Simulation summary

formula & symmetry & system & functional & result & lab value \\
\hline
Ba3HfZr2O9 & P4/mmm, No. 123 & K substituting for Ba (K_Ba) (site 1 of 2), 1 in 6 & PET-OMat-S (machine-learned potential) & substitution energy E_sub 3.72 eV & - \\
TaNbCN & Cm, No. 8 & - & PBE & formation enthalpy -0.72 eV atom⁻¹ & - \\
ordered Ga0.2Al0.8P & I-4, No. 82 & - & SevenNet-0 (machine-learned potential) & formation enthalpy -0.61 eV atom⁻¹ & - \\
chalcopyrite cadmium germanium phosphide & I-42d, No. 122 & - & LDA & theoretical width of the largest electronic gap close to E_F 0.923 eV; theoretical electronic gap between occupied and empty levels 0.923 eV & band gap = 1.72 eV (chalcopyrite) \\
rock-salt tin monosulfide & - & - & LDA & mean atomic volume 23.0 Å^3/atom & volume = 24.39 Å³/atom (diffraction) \\
Co2NiSi6(11-20) surface & P-3m1, No. 164 & 5.6 Å film & PBEsol & WF 4.90 eV & - \\
ordered W0.2Mo0.8(100) surface & C2/m, No. 12 & 12.9 Å film & PBE & WF 4.16 eV & - \\
ordered Sn0.2Si0.8C & P3m1, No. 156 & - & PBE & lattice parameter along the a axis 3.193 Å; cell length c 13.14 Å & - \\